{"compound": "orthorhombic Cs₂KNaOI₂", "space_group": "Immm", "system": "biaxially strained by -2.4% in the (001) plane", "method": "HSE", "theoretical bandgap [eV]": 2.86}
{"compound": "Li2AgBiS4", "space_group": "I-42m", "method": "PBEsol+D3(BJ)", "theoretical bandgap [eV]": 0.42}
{"compound": "VZn3", "space_group": "Pm-3m", "method": "MACE-MPA-0 (machine-learned potential)", "cell volume per atom [Å³/atom]": 14.0, "experimental value": "volume = 14.24 Å³/atom (diffraction)"}
{"compound": "monoclinic NaGaSTe", "space_group": "Cc", "method": "DD-r²SCANH", "theoretical minimum vertical band gap [eV]": 3.571}